We ran DFT-r2SCAN on Ti3Ta2Nb3C4 (space group P3m1, trigonal) (+3.6% (0001) biaxial strain) and found that its density of states within about 0.4 eV of the Fermi level is 0.690 states/eV per atom, its energy relative to the unstrained cell is 48.70 meV/atom and its mean in-plane stress, positive in tension is 14.92 GPa.
We ran GFN1-xTB (tight binding) on Ge7C (space group P3m1, trigonal) (+1.6% (0001) biaxial strain) and found that its density of states within about 0.2 eV of the Fermi level is 0.177 states/eV per atom, its energy relative to the unstrained cell is 5.946 meV/atom and its mean in-plane stress, positive in tension is 2.604 GPa.
When CuScO2 (space group P4/mmm, tetragonal) is calculated with DFT-PBE, the density of states within about 0.2 eV of the Fermi level is 0.287 states/eV per atom and the mean Fermi velocity is 5.356 10⁵ m/s.
When FePtGe2 (space group P21, monoclinic) (+2.4% (001) biaxial strain) is calculated with DFT-PBE, the largest spin moment on one atom is 1.710 μB, the energy relative to the unstrained cell is 5.559 meV/atom and the mean in-plane stress, positive in tension is 2.269 GPa.
We ran DFT-PBEsol on PbCd2S3 (space group Cmmm, orthorhombic) and found that its volume is 24.2 Å³/atom.
We ran PBE+U on BiCo3F12 (space group Im-3m, cubic) and found that its volume is 16.4 Å³/atom.
We ran DFT-PBE on BiMn2SbO6 (space group Cm, monoclinic) and found that its magnetic moment is 0.80 μB/atom.
We ran r2SCAN+rVV10 on Mo2STe3 (space group Imm2, orthorhombic) and found that its electron effective mass is 0.61 m_e.
In experiments on unstrained TiO2 (rutile, P42/mnm), a = 4.593, c = 2.961 Å and the density is 4.17 g/cm³. When rutile TiO2 (space group P42/mnm, tetragonal) (+1.2% (100) biaxial strain) is calculated with DFT-PBEsol, the lattice constant c is 2.978 Å, the density is 4.235 g/cm³, the mean distance to the nearest neighbour is 1.955 Å, the shortest distance from O to its first shell of neighbours is 1.955 Å, the longest distance from O to its first shell of neighbours is 1.978 Å and the strain normal to the (100) plane is -1.531 %.
We ran DFT-PBE on HgF2 (space group Fm-3m, cubic) and found that its theoretical band gap is 1.10 eV.
When Ti2P4Se (space group P-6m2) is calculated with LAK, the density of states within about 0.2 eV of the Fermi level is 0.533 states/eV per atom.
When RuPtPdNi (space group Pmmm, orthorhombic) (lattice fixed to that of FePtPdNi) is calculated with DFT-PBE, the magnetic moment is 0.00 μB/atom.
When Mo4Te7S (space group Cm) is calculated with rev-vdW-DF2, the volume is 24.5 Å³/atom.
As measured, ZnAl2S4 (Fd-3m) has a = 9.988 Å (α, spinel) and a density of 3.29 g/cm³ (spinel, calculated from lattice parameter). When cubic spinel ZnAl2S4 is calculated with DFT-PBE, the lattice constant a is 10.09 Å, the density is 3.201 g/cm³, the mean distance to the nearest neighbour is 2.375 Å, the shortest distance from Al to its first shell of neighbours is 2.430 Å and the longest distance from Al to its first shell of neighbours is 2.430 Å.
We ran DFT-PBE on AgMnO2 (space group P63/mmc, hexagonal) and found that its density of states within about 0.2 eV of the Fermi level is 0.455 states/eV per atom, its spin polarisation near the Fermi level is 89.86 % and its largest spin moment on one atom is 3.324 μB.
When LaNi4Au (space group P-6m2, hexagonal) is calculated with MACE-MPA-0 (machine-learned potential), the lowest optical phonon at the zone centre (negative if imaginary) is 54.27 cm⁻¹.
When Zn2SeTe (space group P3m1, trigonal) (uniaxial [0001] strain of -3.6%) is calculated with Stillinger-Weber (force field), the volume is 25.1 Å³/atom.
When BaSnTi2O6 (space group P4mm, tetragonal) is calculated with WC (remark: doubtful: it includes the strain energy of another functional's geometry), the formation energy is -2.94 eV/atom.
In the lab, Cu (Fm-3m) shows a volume of 11.83 Å³/atom (diffraction). When Cu (space group Fm-3m, cubic) is calculated with RPBE, the volume is 12.4 Å³/atom.
We ran DFT-PBEsol on PbZrO3 (space group Pnma, orthorhombic) and found that its energy relative to the Amm2 structure is -4.39 meV/atom.
When GdZnTl (space group P63/mmc, hexagonal) is calculated with r2SCAN+D3(BJ)-ATM, the magnetic moment is 2.50 μB/atom.
When InCu3O2 (space group R-3m) (at 7.5 GPa) is calculated with DFT-PBEsol, the volume is 13.9 Å³/atom.
When ZrNbGe4 (space group F222) (on the lattice of TiNbGe4) is calculated with DFT-r2SCAN, the density of states within about 0.2 eV of the Fermi level is 0.276 states/eV per atom.
When BaTiO2S (space group Pm, monoclinic) (uniaxial [010] strain of -2.4%) is calculated with DFT-PBE (remark: doubtful), the electron effective mass is 1.17 m_e.